Computed values

Q: What does PBEsol give for Ta2AsP (Imm2) (+1.6% biaxial strain in the (100) plane)?
A: The distance from Ta to its farthest first-shell neighbor is 2.624 Å and the lattice strain perpendicular to the (100) planes is -1.317 %.

Task: estimate the MACE-MPA-0 (machine-learned potential) result for PtCu$_5$ (C2/m, #12).
Answer: heat of formation -0.09 eV/atom

Q: What does r²SCAN give for CuMnSbO$_4$ (Pnma, #62)?
A: The largest single-site spin moment (m$_{max}$) is 4.540 μB.

Q: What does PBE+D3(BJ) give for ordered HfSSe$_{0.5}$Te$_{0.5}$ (Pm, #6) (uniaxial strain ∥ [010]: -1%)?
A: The distance from Te to its farthest first-shell neighbor is 2.940 Å and the strain averaged over the two transverse directions is 0.306 %.

Q: What does PBE give for Zr$_2$NiP (P2$_1$/m, #11)?
A: The unit cell dimension a is 5.263 Å, the unit-cell edge length b is 3.647 Å, the lattice parameter c is 7.477 Å, the density ρ is 6.718 g/cc, the mean nearest-neighbour (NN) spacing is 2.504 Å and the angle β between the conventional lattice vectors a and c is 110.4 degrees.
Experiment gives Zr2NiP (P21/m) a = 5.264, b = 3.676, c = 7.293 Å (experimental cell quoted from ICSD 84826, on the paper's own axes).

Q: What does PBE give for D022 VPt3 (I4/mmm) (-1% uniaxial strain along [110])?
A: The density of states within about 0.2 eV of the Fermi energy is 0.896 states/eV per atom, the mean Fermi velocity ⟨v$_F$⟩ is 3.226 10⁵ m/s, the degree of spin polarisation around E$_F$ is 28.81 % and the largest single-site spin moment (m$_{max}$) is 0.587 μB.
In experiments on unstrained VPt3 (phase not stated), the ordered moment is 1 μB (for V, 1.7 K, atomically ordered).

Q: What does PBE give for GaBBi2 (P3m1)?
A: The mean atomic volume is 26.9 Å^3/atom.

Q: What does r2SCAN+rVV10 give for LuPbAsI$_2$ (P-6m2, #187) (remark: doubtful)?
A: The direction-averaged hole mass m$_h$ (harmonic mean) is 0.989 m_0.

Task: estimate the r²SCAN result for HgCo5O8 (F-43m).
Answer: largest single-site spin moment (m$_{max}$) 2.600 μB

Q: What does revTPSS give for IrPtAl$_2$ (P4/mmm, #123)?
A: The computed electronic band gap is 0.00 eV.

Q: What does optB88-vdW give for RbKAu2 (Fm-3m) (at 1 GPa) (remark: without LO-TO splitting)?
A: The maximum zone-center phonon frequency (no LO-TO splitting) is 120 1/cm.

Task: estimate the SevenNet-0 (machine-learned potential) result for HfZr$_4$C$_2$N$_3$ (R-3m, #166).
Answer: mean atomic volume 12.5 Å^3/atom

Q: What does SevenNet-0 (machine-learned potential) give for NiBi$_2$ (C2/m, #12) (-2.4% (001) biaxial strain)?
A: The strain energy is 4.861 meV/atom and the mean in-plane normal stress in the tension-positive convention is -1.392 GPa.

Q: What does r²SCAN give for MAX-phase Ti$_2$CGa?
A: The mean atomic volume is 13.6 Å^3/atom.

Q: What does PBE give for GaInN2 (R-3m)?
A: The computed min. direct gap is 0.539 eV.
Measurements on In0.5Ga0.5N (alloy, wurtzite, P63mc) find a band gap of 1.75 eV (film, 295 K, optical absorption).

Q: What does PBEsol give for ordered Na$_{0.5}$Li$_{0.5}$GaSe$_2$ (C222$_1$, #20) (uniaxial strain ∥ [010]: +1%)?
A: The unit cell dimension a is 9.204 Å, the unit-cell edge length b is 9.746 Å, the lattice parameter c is 9.132 Å, the density ρ is 3.935 g/cc, the mean nearest-neighbour (NN) spacing is 2.463 Å and the shortest Li nearest-neighbour distance is 2.555 Å.

Q: What does PBEsol give for Al$_2$B$_2$N$_3$Sb (P3m1, #156) (under 5 GPa)?
A: The density of states within about 0.2 eV of the Fermi energy is 0.185 states/eV per atom.

Q: What does PBEsol give for FePt$_2$Ni (P4/mmm, #123) (+1% (110) biaxial strain)?
A: The lattice strain perpendicular to the (110) planes is -0.686 %.

Task: estimate the PBEsol result for Sr$_2$TiPbO$_6$ (I4/m, #87).
Answer: density ρ 6.633 g/cc, mean nearest-neighbour (NN) spacing 2.099 Å, unit cell dimension a 5.659 Å, lattice parameter c 8.227 Å and mean distance d$_{avg}$ of the 6 nearest atoms from the Pb site 2.152 Å

Q: What does PBE give for NbW (Cmmm, #65)?
A: The mean atomic volume is 16.9 Å^3/atom.

Task: estimate the r²SCAN result for zinc-blende AlSb (under uniaxial strain of +1% in the [111] direction, other dimensions fixed) (remark: doubtful: the k-points may have missed a band edge, or a crossing of bands).
Answer: conduction-band effective mass 0.34 m_0
Experiment gives unstrained AlSb (F-43m) an electron mass of 0.39 m_e (300 K).

Q: What does PW91 give for Pb$_3$Si$_3$C$_2$ (P3m1, #156)?
A: The density of states within about 0.2 eV of the Fermi energy is 0.403 states/eV per atom.

Q: What does r²SCAN give for wurtzite AlP (P6$_3$mc, #186)?
A: The lowest zone-centre optic mode frequency (negative when imaginary) is 111.7 1/cm.

Task: estimate the GLLB-SC result for GeF$_2$ (P2$_1$2$_1$2$_1$, #19) (-4.5% (100) biaxial strain).
Answer: conduction-band effective mass 0.90 m_0